Simulation summary

Lu2Zr2S7 (Fd-3m), with the lattice vectors of La2Zr2S7 by CAM-B3LYP → calculated lowest direct bandgap 4.308 eV
SrBi2O6 (P-31m), at 7.5 GPa by PBEsol → V/N 14.7 Å³ per atom; vs lab value: SrBi2O6 (P-31m) at ambient pressure: volume 15.77 Å³/atom (diffraction)
ordered Ga0.5Al0.5Se0.875S0.125 (P3m1), at 3 GPa by rVV10 → calculated energy band gap 0.76 eV
cubic perovskite BaNbO3 (Pm-3m) by WC → density of states N(E) averaged over approximately EF ± 0.2 eV 0.251 states/eV per atom
W3TaSe8 (P-6m2) by SG4 → density of states N(E) averaged over approximately EF ± 0.4 eV 0.213 states/eV per atom
Ni2In (Pnma), +1% uniaxial strain along [001] by PET-MAD-S 1.6 (machine-learned potential) → V/N 13.5 Å³ per atom; vs lab value: unstrained Ni2In (P63/mmc): volume 12.97 Å³/atom (diffraction)
GeSi4C (Imm2), under uniaxial strain of +1.6% in the [010] direction by GFN1-xTB (tight binding) → strain energy per atom 2.138 meV atom⁻¹, applied uniaxial stress (σ > 0 for tension) 2.316 GPa
Pd7Pb (Fm-3m), on the lattice of Ag7Pb by PBEsol → Voigt-Reuss-Hill Poisson ratio ν_VRH 0.370, longitudinal acoustic velocity (polycrystalline average) 3.000 km/s, transverse sound velocity vt of the polycrystalline aggregate 1.361 km/s, Debye characteristic temperature from elastic data 174.8 K
Ni10CuPd (P-6m2) by PBEsol → mass density 9.575 g cm⁻³, mean nearest-neighbor separation 2.450 Å, unit-cell parameter a 2.498 Å, average distance from the Ni site to its 12 nearest neighbors 2.483 Å
La2Ru3CoPb4 (P-4m2) by HSE12s → calculated energy band gap 0.00 eV
orthorhombic nickel monogermanide (Pnma), under +1.5% shear between [010] and [100] by OFR2 → density of states N(E) averaged over approximately EF ± 0.2 eV 0.319 states/eV per atom
Li2BeSiTe4 (Fmm2) by HSE12s (remark: doubtful: it includes the strain energy of another functional's geometry) → relative energy vs. I-4 ordering 48.97 meV atom⁻¹
scandium(III) oxide (Pbca), +3.6% biaxial (100) strain at constant perpendicular cell length by r2SCAN+D3(BJ) → calculated lowest direct bandgap 4.415 eV; vs lab value: unstrained Sc2O3 (Ia-3): optical gap 5.65 eV (polycrystal, Tauc analysis of the UV absorption edge)
sodium octafluorotantalate (C2/c), ε_biax = +2% in the (100) plane by G0W0+BSE → exciton binding energy (lowest direct state) 3.456 eV, first bright exciton energy EX 6.957 eV, index of refraction n at a wavelength of 589 nm accounting for electron-hole attraction 1.464
MnSnNi6 (P4/mmm) by rSCAN → density of states N(E) averaged over approximately EF ± 0.4 eV 0.662 states/eV per atom, DOS spin polarization near EF -25.92 %, maximum spin magnetic moment on a single atom 3.625 Bohr magnetons
Fe2CoNi9 (P4/mmm) by MEAM (force field) (remark: without LO-TO splitting) → maximum zone-center phonon frequency (no LO-TO splitting) 308 cm⁻¹
ordered Ge0.5Si3.5C (Cm) by PBEsol → V/N 16.0 Å³ per atom
KYSiSe2S2 (P21) by HSEsol → calculated lowest direct bandgap 3.395 eV
Cu2ZnSiSSe3 (Cc) by GW (G0W0 from HSE06) → calculated energy band gap 1.74 eV
Sc4FeZnAlGa (R3m) by r2SCAN → mass density 4.641 g cm⁻³, mean nearest-neighbor separation 2.778 Å, unit-cell parameter a 4.656 Å, c 22.74 Å, average distance from the Fe site to its 8 nearest neighbors 2.810 Å
ScBiO4 (Cmmm), at 4 GPa by PBEsol → V/N 12.5 Å³ per atom
SnWO5 (C2), under uniaxial strain of +1% in the [010] direction by MACE-MPA-0 (machine-learned potential) → strain energy per atom 0.528 meV atom⁻¹, applied uniaxial stress (σ > 0 for tension) 1.329 GPa
manganese aluminum (Pm-3m), ↑↑↓↓ spin order by HSE06 → maximum spin magnetic moment on a single atom 3.390 Bohr magnetons; vs lab value: MnAl (τ, P4/mmm): ordered moment 1.94 μB (for Mn)
WTiMo2S8 (Imm2), under uniaxial strain of +1.6% in the [001] direction by rev-vdW-DF2 → V/N 18.2 Å³ per atom